Calculated properties

| Crystal | Symmetry | System | Functional | Remark | Result | measured |
|---|---|---|---|---|---|---|
| CaCu2Sn2 | C2/m | - | HSE06 | - | E_f -0.3 eV/atom | - |
| Ba1 Lu2 O2 | #139 | - | BLYP | - | DOS near EF (about ±0.4 eV) 0.527 states/eV per atom | - |
| Ru2NiPt8Au | Pmm2 | 2 + 2 superlattice | PBEsol | - | average bond length from Au to its 12 closest atoms 2.804 Å | - |
| V2IrRh | Cmmm | 1 + 1 superlattice | HSE06 | - | compression modulus 284 GPa | - |
| C2 Hf2 S1 Se1 Zr2 | #187 | periodic 3/3 multilayer | r2SCAN | - | ρ 8.928 g/cm³; average distance from each atom to its closest neighbor 2.412 Å; a 3.432 Å; unit-cell parameter c 36.90 Å; average bond length from S to its 6 closest atoms 2.681 Å; average bond length from Se to its 6 closest atoms 2.777 Å | - |
| ordered Cd₀.₇₅Mg₀.₂₅S | #160 | - | HSE06 | - | theoretical band gap Eg 2.5 eV | - |
| Al4 Gd1 Y1 | #216 | periodic 1/1 multilayer | PBEsol | - | ρ 4.918 g/cm³; average distance from each atom to its closest neighbor 2.923 Å; a 7.820 Å; average bond length from Y to its 16 closest atoms 3.278 Å; average bond length from Gd to its 16 closest atoms 3.278 Å | - |
| C2 Nb1 W1 | #25 | periodic 3/3 multilayer | r2SCAN | - | DOS near EF (about ±0.4 eV) 0.494 states/eV per atom | - |
| CsCu2Cl2I | P21/m | - | r2SCAN | - | electron band mass 0.41 m0 | - |
| Pb1 Se1 Te1 Zn1 | - | nanosheet, bilayer, one layer rotated by 180°, Se at the hollow site | v2-sregTM | doubtful | electron affinity 4.3 eV | - |
| cadmium cyanamide | #166 | - | HSE06 | - | a 3.570 Å; unit-cell parameter c 14.49 Å; ρ 4.748 g/cm³; average distance from each atom to its closest neighbor 1.513 Å; average bond length from Cd to its 6 closest atoms 2.381 Å | a = 3.532, c = 14.555 Å (diffraction) |
| Ca2 Ge1 Lu1 N1 | #123 | - | SevenNet-0 (machine-learned potential) | - | Hill-averaged shear modulus GH 43.16 GPa; VRH-averaged elastic modulus E 109.8 GPa; elastic stiffness c11 131.1 GPa; elastic stiffness c12 30.45 GPa; elastic stiffness c13 58.89 GPa; elastic stiffness c33 187.1 GPa | - |